DFT results

Formula, Symmetry, System, Method, Remark, Result, measured
Co₇Fe, Cmmm, -, MEAM (force field), -, lowest optical phonon at the zone centre (negative if imaginary) 127.7 cm⁻¹, -
Zn₃Hg₂Se₄Te, Imm2, -, Stillinger-Weber (force field), without LO-TO splitting, highest zone-center phonon 323 cm-1, -
Fe2PtPd4Ni5, Pm, -, MACE-MPA-0 (machine-learned potential), -, lowest optical phonon at the zone centre (negative if imaginary) 72.29 cm⁻¹, -
Ta₂BaS₆, C2/m, -, DFT (PBEsol), -, volume 26.3 Å³/atom, -
IrCo4Ag, P3m1, -, DFT (PBEsol), -, bulk modulus 226 GPa, -
AlCuNi, Imma, -, r²SCAN-L, -, calculated band gap 0.00 eV, -
C₁₈H₁₀Cl₂O₂S₂, P1̄, at a pressure of 0.5 GPa, r²SCANh, -, calculated smallest direct gap 1.985 eV, "C18H10Cl2O2S2 (P-1) at ambient pressure: optical gap 2.08 eV (295 K, optical spectroscopy)"
Al₈Cu₄Np, I4/mmm, +3% (001) biaxial strain, DFT (PBEsol), -, volume 15.5 Å³/atom, -
MnPt5Zn4, P4/mmm, -, DFT (PBEsol), -, volume 14.1 Å³/atom, -
SnReS4, P2/m, on the lattice of SnReSe4, DFT-LDA, -, magnetic moment 0.12 μB/atom, -
BiAg₃Se₄, Pc, -, hybrid DFT (HSE06), -, density of states within about 0.4 eV of the Fermi level 0.478 states/eV per atom, -
VMo2NbO8, P2/m, +0.5% biaxial strain in the (100) plane, PET-MAD-S 1.6 (machine-learned potential), -, volume 10.9 Å³/atom, -